Simulation summary

| compound | space group | functional | volume per atom [Å³/atom] | experiment |
|---|---|---|---|---|
| nickel diphosphide (NiP$_{2}$) | Pnnm, no. 58 | DFT-LDA | 13 | NiP2 (C2/c): volume = 14.59 Å³/atom (diffraction) |
| CsRbSbF$_{5}$ | Amm2, no. 38 | optB88-vdW | 20 | - |